Calculated properties

tetragonal FeSc2Te2 in I-42d, spin-paired calculation / r²SCAN / V/N 21.6 Å³ per atom
CaTiO2 in P-6m2 / r²SCAN / V/N 11.1 Å³ per atom
tetragonal ScOCl in P4/nmm / r²SCAN+D4 / V/N 16.1 Å³ per atom
trigonal Li11Cu7Sb2 in P-3m1 / r²SCAN / V/N 15.4 Å³ per atom
rhombohedral Sr3Au2Te2 in R-3m / PBE / V/N 33.1 Å³ per atom
Pb2BrCl3 in Pn-3m / r²SCAN+rVV10 / V/N 29.3 Å³ per atom
rhombohedral Li2PrBr3 in R3m / r²SCAN / V/N 23.2 Å³ per atom
rhombohedral Pd2Cu3Zn4In in R-3m / r²SCAN / V/N 13.9 Å³ per atom
orthorhombic Cs2BiH in Pnma / r²SCAN / V/N 44.6 Å³ per atom
hexagonal CsSnBi in P-6m2 / r²SCAN+rVV10 / V/N 42.3 Å³ per atom
monoclinic Li2SeO4·H2O in P2_1 / r²SCAN / V/N 11.2 Å³ per atom; vs expt.: volume = 11.30 Å³/atom (293 K, diffraction)
Cs4PbSe3 in Amm2 / PBE / V/N 46.9 Å³ per atom
Sr3H3I2Br in Pmm2 / r²SCAN+rVV10 / V/N 24.2 Å³ per atom
CsLiPbGeO4 in Cmc21 / r²SCAN / V/N 18.2 Å³ per atom
hexagonal YNi4B in P6/mmm / r²SCAN+rVV10 / V/N 12.0 Å³ per atom
HgAs2O6 in P63/mcm / r²SCAN+rVV10 / V/N 11.4 Å³ per atom; vs expt.: HgAs2O6 (P-31m): volume = 11.28 Å³/atom (293 K, diffraction)
orthorhombic ordered ZnSe0.5S0.5 in Cmmm / HSE06 / V/N 22.6 Å³ per atom
LiFeO2 in Fd-3m / HSE06 / V/N 9.1 Å³ per atom
tetragonal SrRu2P2 in I4/mmm / r²SCAN / V/N 18.4 Å³ per atom
cubic BaLaNb2O6 in Fm-3m / r²SCAN / V/N 13.6 Å³ per atom
AlB2C in C2/m, no spin / r²SCAN / V/N 8.8 Å³ per atom
rhombohedral Li2NiSi in R-3m / r²SCAN / V/N 11.8 Å³ per atom
K2Pd5Se6 in R-3m / r²SCAN / V/N 23.0 Å³ per atom
B2 VRu in Pm-3m, spin-paired calculation / r²SCAN+rVV10 / V/N 13.2 Å³ per atom; vs expt.: VRu (Pm-3m): volume = 13.37 Å³/atom (diffraction)
Ca5O(O2)4 in R-3m / HSE06 / V/N 13.8 Å³ per atom
tetragonal InTaN2 in I-42d / r²SCAN / V/N 18.6 Å³ per atom
PtCu4Al2 in C2/m / r²SCAN / V/N 12.7 Å³ per atom
hexagonal BaMg9Ge2 in P6/mmm / r²SCAN / V/N 25.3 Å³ per atom
ZrAg2Zn in Fm-3m / r²SCAN / V/N 17.6 Å³ per atom
orthorhombic BaTb2MgO5 in Pnma / r²SCAN / V/N 14.0 Å³ per atom
tetragonal RbCaAs in P4/nmm / r²SCAN / V/N 35.0 Å³ per atom
rhombohedral GeSi4Te2 in R-3m / r²SCAN / V/N 24.4 Å³ per atom